GGA-PBEsol gives ordered AlAs0.5Sb0.5 (R3m, #160) (biaxial ε∥ = +2.4%, (10-10) plane) an energy relative to the unstrained cell of 10.82 meV/atom and a mean in-plane stress, positive in tension of 2.737 GPa. PBE+U gives RbCrSn3O8 (Cm, #8) a volume of 14 Å³/atom. PBE+D3(BJ) gives ZrSn3S4Se4 (P3m1, #156) (biaxial ε∥ = +2.4%, (0001) plane) a volume of 24 Å³/atom. GGA-PBEsol predicts that Hg2SnSe4 (I-4, #82) has a volume of 28 Å³/atom. Experimentally, it has a volume of 27.55 Å³/atom (diffraction). WC gives ordered Sc0.8In0.2N (R-3m, #166) a mean electron effective mass of 0.37 m_e. GGA-PBE predicts that alpha-dicobalt silicide (opposite spins on successive (010) layers) has a density of 7.625 g/cm³ and a mean distance to the nearest neighbour of 2.303 Å. Experiment gives Co2Si (C37, Pnma) a density of 7.28 g/cm³. GGA-PBEsol gives Ba4Nb2O9 (P6_3/m, #176) a volume of 17 Å³/atom. PET-OMat-S (machine-learned potential) predicts that Ti2WAl5 (Pmm2, #25) (biaxial ε∥ = -1%, (001) plane) has a volume of 16 Å³/atom. GGA-PBE predicts that MnNiGaSn (F-43m, #216) has a formation energy of 0.2 eV/atom. r²SCAN gives Sr2Cr4O9F2 (C2/m, #12) a largest spin moment on one atom of 2.250 μB. WC gives GaSn (P6_3/mmc, #194) a density of states within about 0.2 eV of the Fermi level of 0.476 states/eV per atom and a mean Fermi velocity of 11.07 10⁵ m/s. GFN1-xTB (tight binding) gives GaB5N4P2 (Amm2, #38) (under an applied pressure of 4.5 GPa) a volume of 11 Å³/atom. HSE06@PBE gives HfCl4 (hafnium(IV) chloride) (P2/c, #13) a calculated band gap of 5.4 eV. GGA-PBEsol gives alpha-chromium sesquioxide (biaxial ε∥ = -2%, (10-10) plane) a net magnetic moment of 0.0 μB/atom. rSCAN gives Ti3Hf3Al2C4 (P-3m1, #164) a density of states within about 0.4 eV of the Fermi level of 0.258 states/eV per atom. PET-OMat-S (machine-learned potential) predicts that AuCu4Al5 (C2/m) has a bulk modulus of 110 GPa. revPBE predicts that ordered Sn0.5Ge0.5 (Imm2, #44) (uniaxial strain ε = +2.4% along [010]) has a density of states within about 0.2 eV of the Fermi level of 0.106 states/eV per atom, an energy relative to the unstrained cell of 4.059 meV/atom and a uniaxial stress, positive in tension of 1.580 GPa. LDA gives VSnSe2S2 (P3m1) (-3% uniaxial strain along [1-100]) a calculated band gap of 0.0 eV. GGA-PBE gives an ultrathin sheet of GeIn2STe3 a density of states within about 0.2 eV of the Fermi level of 0.273 states/eV per atom. PBE+D3(BJ) gives SnGeS2Se2 (Pm) a shortest distance from Se to its first shell of neighbours of 2.561 Å and a longest distance from Se to its first shell of neighbours of 2.677 Å. MACE-MPA-0 (machine-learned potential) gives Cd2SSe (P3m1) (-1.5% biaxial strain in the (11-20) plane) a volume of 28 Å³/atom. r²SCAN gives TiSiO4 (titanium orthosilicate) (I4_1md, #109) a mean electron effective mass of 2.23 m_e. GGA-PBE gives ZrCoSi (Pnma, #62) a largest spin moment on one atom of 0.000 μB. r²SCAN predicts that In2Al2As3Bi (Pm, #6) has a formation energy of -0.3 eV/atom. LDA gives NaAgCl2 (P3m1) a formation energy of -1.3 eV/atom. GGA-PBEsol gives Hf2GeSiO8 (I-4, #82) (biaxial ε∥ = +0.8%, (001) plane) a mean in-plane stress, positive in tension of 4.042 GPa. LDA predicts that Na3Pb2 (C2/m, #12) ([001], [010] shear strain component = +3%) has an energy relative to the unstrained cell of 0.965 meV/atom and a shear stress of 0.347 GPa. r²SCAN gives ScAlO3 (scandium orthoaluminate) (C2/c, #15) (under an applied pressure of 8 GPa) a hole mass (harmonic mean over directions) of 0.937 m_e. GGA-PBEsol gives Ba2FeNbO6 (barium ferroniobate) (P4/mmm, #123) (uniaxial strain ε = +2% along [100]) (remark: not the ground state) a calculated band gap of 0.0 eV. SCAN predicts that ordered W0.8Mo0.2 (I4/mmm, #139) has a density of states within about 0.2 eV of the Fermi level of 0.449 states/eV per atom. MACE-MPA-0+D3(BJ) (machine-learned potential) gives 3C-carborundum (biaxial ε∥ = -2%, (001) plane) (remark: without LO-TO splitting) a highest zone-center phonon frequency of 783 cm-1. In experiments on unstrained SiC (3C (zinc blende), F-43m), the highest zone-centre phonon is 797.5 cm⁻¹ (292 K, FTIR reflectance). GGA-PBEsol predicts that ilmenite-type calcium metastannate (uniaxial strain ε = -0.5% along [0001]) has a lowest optical phonon at the zone centre (negative if imaginary) of 152.3 cm⁻¹, a mean electronic relative permittivity of 3.893, a long-wavelength refractive index (mean over directions) of 1.973 and a birefringence (extraordinary less ordinary index) of -0.095.